crystal & space group & system & functional & remark & result & expt. \\
\hline
ThCr2Si2-type LaCo₂P₂ & - & - & PBE & - & N(E) within ~0.2 eV of EF 0.727 states/eV per atom; spin polarization around the Fermi energy 38.17 %; largest local spin magnetic moment μ_spin 0.379 Bohr magnetons & ordered moment 0.44 μB (tetragonal ThCr2Si2-type, for Co, neutron powder diffraction) \\
LuInAl₂As₄ & P4/mmm & on the lattice of ScInAl2As4 & PBE & - & N(E) within ~0.2 eV of EF 0.305 states/eV per atom & - \\
Ti₂CS₂ & I4/mmm & - & LDA & doubtful & N(E) within ~0.2 eV of EF 0.260 states/eV per atom & - \\
Ca₂TiNbO₆ & P4/mmm & on the lattice of Sr2TiNbO6 & PBEsol & - & N(E) within ~0.2 eV of EF 0.214 states/eV per atom & - \\
Ni₂PClBr₂ & - & 2D sheet, -3% uniaxial strain in its plane, at right angles to a shortest lattice vector & RPBE & - & N(E) within ~0.2 eV of EF 0.412 states/eV per atom; spin polarization around the Fermi energy 1.42 %; largest local spin magnetic moment μ_spin 0.834 Bohr magnetons; uniaxial stress (tension positive) -1.611 N/m & - \\
vanadium ditelluride & - & 2D sheet & r2SCAN & doubtful & N(E) within ~0.2 eV of EF 0.605 states/eV per atom; spin polarization around the Fermi energy 74.56 % & - \\
Mn₂AlC₂ & Cmmm & - & r2SCAN & - & N(E) within ~0.2 eV of EF 0.599 states/eV per atom; spin polarization around the Fermi energy -1.22 %; largest local spin magnetic moment μ_spin 2.242 Bohr magnetons & - \\
TiSeTe & P63mc & - & PBE+D3(BJ) & doubtful & N(E) within ~0.2 eV of EF 0.462 states/eV per atom & - \\